Task: estimate the r²SCAN result for FePt4CuGa2 in P4/mmm.
Answer: 3d orbital population per Fe atom (occupied states) 6.5, occupied Fe 3d band center relative to the Fermi level -3.73 eV, 5d orbital population per Pt atom (occupied states) 9.1, occupied Pt 5d band center relative to the Fermi level -3.74 eV, 3d orbital population per Cu atom (occupied states) 9.7 and occupied Cu 3d band center relative to the Fermi level -2.64 eV

Task: estimate the r²SCAN result for F6 K1 Nb1 Rb1 in P-31c.
Answer: Vzz at the Rb nucleus 4.30 ×10²¹ V/m², Rb quadrupolar asymmetry parameter ηQ 0.00, absolute value of eQV_zz/h at the rubidium nucleus 13.9 MHz, highest-frequency Rb NQR line 6.93 MHz, Vzz at the K nucleus 2.24 ×10²¹ V/m² and K quadrupolar asymmetry parameter ηQ 0.00

Task: estimate the r²SCAN result for Ca2 Ge4 Mn1 Pt3 in P-4m2.
Answer: cell volume per atom 19 Å^3/atom

Q: What does r²SCAN+U+rVV10 give for Cl6 Mn1 Zn2 in C2/c?
A: The total magnetic moment per atom is 0.0 μ_B/atom.

Q: What does r²SCAN give for Ti2Co2Sn in R-3m?
A: The shortest Co–Co bond length is 2.53 Å, the Ti–Co nearest-neighbor distance is 2.56 Å and the Co–Sn nearest-neighbor distance is 2.68 Å.

Task: estimate the r²SCAN shifted to the HSE06 gap result for Cd2 F6 S1 Zn2 in Fd-3m.
Answer: static index of refraction (electronic only) 1.72, clamped-ion dielectric permittivity ε(∞) 2.94, n at 589 nm 1.74, reciprocal dispersive power 47, direct optical absorption onset E_onset at 1 μm⁻¹ 6.21 eV and calculated energy difference ΔE (absorption onset minus band gap) 1.26 eV

Q: What does r²SCAN+U give for Ba7 Ca2 Mn3 O20 V2 in R-3m?
A: The Pugh's ductility index (B/G) is 2.00, the longitudinal sound velocity is 5.47 km/s, the shear sound velocity is 3.00 km/s, the mean sound speed is 3.34 km/s, the Debye temperature TD is 404 K and the κL,min is 1.1 W/(m K).

Task: estimate the r²SCAN+U result for Co8O2(TeO6)(AsO4)2 in P21/c.
Answer: cell volume per atom 11 Å^3/atom
When Co8O2(TeO6)(AsO4)2 (Cmce) is measured, the volume is 11.23 Å³/atom (diffraction).